| Formula | Symmetry | System | Method | Result | experiment |
|---|---|---|---|---|---|
| As4S3 | R3 | - | DFT (r2SCAN) | volume 24.6 Å³/atom | As4S3 (Pnma): volume = 26.08 Å³/atom (diffraction) |
| zinc-blende CdSe | F-43m | - | DFT (r2SCAN) | net magnetic moment 0.00 μB/atom | - |
| V2TlS4 | Imm2 | - | hybrid DFT (HSE06) | calculated band gap 0.79 eV | - |
| MgH5AsO6 | P1 | - | r2SCAN+rVV10 | formation energy -1.47 eV/atom | - |
| Al2MgS4 | Pc | start: HSE06 | GW (G0W0@HSE06) | calculated band gap 5.92 eV | Al2MgS4 (Pnma): band gap = 4.14 eV (single crystal, 300 K, optical energy gap) |
| ScMgGe | Pnma | - | DFT (r2SCAN) | bulk modulus 76 GPa | - |
| TaTlN2 | R-3m | - | r2SCAN+rVV10 | density 11.97 g/cm³; energy above competing phases 235 meV/atom; cohesive energy 5.72 eV/atom | - |
| VNb2O4 | P-3m1 | - | DFT (r2SCAN) | formation energy -2.27 eV/atom | - |
| CuMgLi3N2 | Imma | - | hybrid DFT (HSE06) | calculated least direct gap 2.12 eV; density 2.90 g/cm³; energy above competing phases 103 meV/atom | - |
| CoAlSi | Pnma | - | DFT (r2SCAN) | shear modulus 48 GPa; Young's modulus 130 GPa | - |
| CsAgF5 | P4/mmm | - | DFT (r2SCAN) | energy to give off F2 0.61 eV per molecule; mass that the first step gives off as F2 5.7 % | - |
| TlLuTa2O8 | P2 | - | DFT (r2SCAN) | electronic permittivity by r2SCAN 4.87 | - |